{"compound": "cubic Tl₃VSe₄", "space_group": "I-43m", "method": "GGA-PBEsol", "mean atomic volume [Å³ per atom]": 28.0}
{"compound": "rhombohedral WZr₄C₅", "space_group": "R-3m", "method": "r²SCAN", "DOS within ~0.2 eV of EF [states/eV per atom]": 0.208}
{"compound": "trigonal GaAlAsSb", "space_group": "P3m1", "method": "GGA-PBE", "elastic stiffness c33 [GPa]": 119.0, "elastic stiffness c44 [GPa]": 26.70, "ν_VRH": 0.247, "estimated Vickers hardness (empirical correlation) [GPa]": 5.023, "isotropic aggregate VP [km s⁻¹]": 4.658, "polycrystalline shear wave velocity [km s⁻¹]": 2.700}
{"compound": "LiAgCl2", "space_group": "R-3m", "system": "-1.6% uniaxial strain along [1-100]", "method": "GGA-PBEsol", "minimum optical phonon frequency ω_min at the Γ point (imaginary modes negative) [cm-1]": 78.29}
{"compound": "monoclinic Na₂CaSnO₄", "space_group": "C2/m", "system": "(010) biaxial strain, ε = -0.8%", "method": "PET-OMAD-S (machine-learned potential)", "mean atomic volume [Å³ per atom]": 12.6}
{"compound": "hcp titanium", "method": "spline MEAM (force field)", "mean atomic volume [Å³ per atom]": 17.4, "experiment": "volume = 17.64 Å³/atom (diffraction)"}
{"compound": "CaMnAsBr", "space_group": "Pmm2", "method": "PET-OMat-S (machine-learned potential)", "remark": "not the ground state", "minimum optical phonon frequency ω_min at the Γ point (imaginary modes negative) [cm-1]": 21.37}
{"compound": "WC-type molybdenum mononitride", "space_group": "P-6m2", "method": "MS2", "remark": "doubtful: it includes the strain energy of another functional's geometry", "ΔE relative to P63mc [meV per atom]": 129.7}